Nd3Si2O8Cl (C2/c, no. 15) by r2SCAN => V/N 14 A^3/atom [experiment: volume = 13.94 Å³/atom (diffraction)]
YSc3O6 (P21/m, no. 11) by r2SCAN => Vzz at the Y nucleus 2.25 ×10²¹ V/m², quadrupole asymmetry parameter for yttrium 0.92